First-principles data

CrB-type calcium monosilicide, (100) facet, 11.2 Å thick layer; DFT (LDA) (remark: doubtful: it includes the strain energy of another functional's geometry); surface energy: 1.20 J/m2
FeO (P42/mmc); revPBE (remark: not the ground state); density of states within about 0.2 eV of the Fermi level: 0.927 states/eV per atom; spin polarisation near the Fermi level: -68.72 %; largest spin moment on one atom: 1.881 μB; vs lab value: FeO (Fm-3m): ordered moment 4.03 μB (for Fe, for the composition Fe₀.₉₉O, at 8 K, by neutron diffraction, on a powder)
CaAg4Bi2 (R-3m, no. 166), Ca(Bi)⁰, 28-atom supercell; DFT-PBE; density of states within about 0.4 eV of the Fermi level: 0.225 states/eV per atom
SnGe3O8 (P2, no. 3); SevenNet-l3i5 (machine-learned potential); volume: 10.2 Å³/atom
alpha-cristobalite germania, N(O), site fraction 1/16; DFT-r2SCAN (remark: doubtful: it includes the strain energy of another functional's geometry); substitution energy: 4.63 eV
Sr2Pt5Cd5 (Amm2, no. 38), V(Cd)⁰ (next to 2 Cd and 6 Pt), 36-atom supercell; DFT-PBEsol; mean outward shift of the defect site's first shell of neighbours: -0.090 Å; largest shift of a host atom: 0.285 Å
Sn4TeS3Se4 (P3m1, no. 156), nanosheet, 1 layer thick; r²SCAN+D3(BJ); mean electron effective mass: 0.32 m_e
Sb4Se3Te3 (Pm), sheet, 2 layers; r²SCAN+D4 (remark: doubtful); electron affinity: 4.78 eV
GaAlSb2 (Cm, no. 8), (010) facet, 8.2 Å thick layer; WC; work function: 4.39 eV
Bi2O2Te (bismuth oxytelluride) (I4/mmm, no. 139), (100) facet, 3.9 Å thick layer; DFT (LDA); mean distance to the nearest neighbour: 2.294 Å; distance between the film's outermost nuclei: 1.938 Å; shortest distance between two atoms: 2.088 Å
K2NiF4-type Sr2CrO4, (001) facet, 19.1 Å thick layer; WC (remark: doubtful: it includes the strain energy of another functional's geometry); surface energy: 0.65 J/m2
FeCo (R-3m, no. 166); DFT-PBEsol; volume: 10.9 Å³/atom; vs lab value: FeCo (Pm-3m): volume 11.66 Å³/atom (diffraction)
Nb2Cr2CN (P21/m, no. 11), (010) facet, 9.1 Å thick layer; DFT-HSE06 (remark: doubtful); calculated band gap: 0.00 eV
PtCoO2 delafossite, Fe(Co), 25% Fe-doped, at a (0001) biaxial strain of -2.25% (ordered structure's axes); RPBE; density of states within about 0.4 eV of the Fermi level: 0.437 states/eV per atom; spin polarisation near the Fermi level: -43.09 %; net spin moment of the cell: 0.678 μB; largest spin moment on one atom: 0.855 μB
HfTiO4 (I41md), (110) surface, 7.1 Å film; HSEsol; calculated smallest direct gap: 4.237 eV
WRuO4 (P-421m), (100) surface, 9.5 Å film; PET-OMat-S (machine-learned potential); surface energy: 1.50 J/m2
SrZn2Ag (P4/mmm), (110) surface, 7.3 Å film; DFT-PBEsol; work function: 3.13 eV
LaNbO4 (lanthanum niobate) (I41/a, no. 88), Nb(i)⁰, 24-atom supercell, referenced to the pure elements; DFT-r2SCAN; formation energy: 3.02 eV
cubic gallium(III) arsenide, Te(As), site fraction 1/16; PET-OMAD-S (machine-learned potential); substitution energy: 0.22 eV
NiTe (nickel(II) telluride), slab model of the (10-10) surface, ~14 Å thick; DFT (LDA); calculated band gap: 0.00 eV
CuAgInSn (P3m1, no. 156), (11-20) facet, 4.3 Å thick layer; DFT-PBEsol; work function: 4.31 eV
Co3Pd2 (I4/mmm, no. 139); DFT-PBE; net magnetic moment: 1.20 μB/atom
Pb7S6Se (C2/m, no. 12); r²SCAN+rVV10 (remark: doubtful); mean electron effective mass: 0.16 m_e
ScIn3AlN5 (R3m, no. 160), V(N)⁰ (site 2 of 5), 30-atom supercell, referenced to the pure elements; DFT-r2SCAN; formation energy: 2.01 eV
ZnTe (F-43m), (110) surface, 13.1 Å film; PBE+D3 (remark: doubtful: it includes the strain energy of another functional's geometry); surface energy: 0.43 J/m2; vs lab value: surface energy 0.56 J/m² ((110) face, fracture energy, fracture experiments)
Heusler ZrCo2Sn (Fm-3m, no. 225), (110) facet, 8.8 Å thick layer; DFT-PBEsol; mean distance to the nearest neighbour: 2.558 Å; distance between the film's outermost nuclei: 6.854 Å; shortest distance between two atoms: 2.471 Å
LiNbO3 (LN), slab model of the (10-11) surface, thickness ~9 Å, S replacing the outermost O atoms; optB88-vdW; ionization energy: 6.89 eV
Sn2Mo2Se7S (Pm, no. 6); revPBE; calculated band gap: 0.00 eV
CsCl-type rhodium aluminide; DFT-PBE; lattice constant a: 3.002 Å; vs lab value: a = 2.986 Å (CsCl type)
AuNiPdSn (P3m1, no. 156), (11-20) facet, 6.0 Å thick layer; DFT-PBEsol; work function: 4.65 eV
rutile titania (P42/mnm, no. 136), (100) facet, 11.5 Å thick layer; HSEsol; ionization energy: 8.74 eV; vs lab value: TiO2 (P42/mnm): ionisation energy 7.67 eV (single crystal, (110) face, UPS work function plus XPS valence-band edge)
InGaAl2Sb4 (R3m, no. 160); PET-MAD-S 1.6 (machine-learned potential); bulk modulus: 48 GPa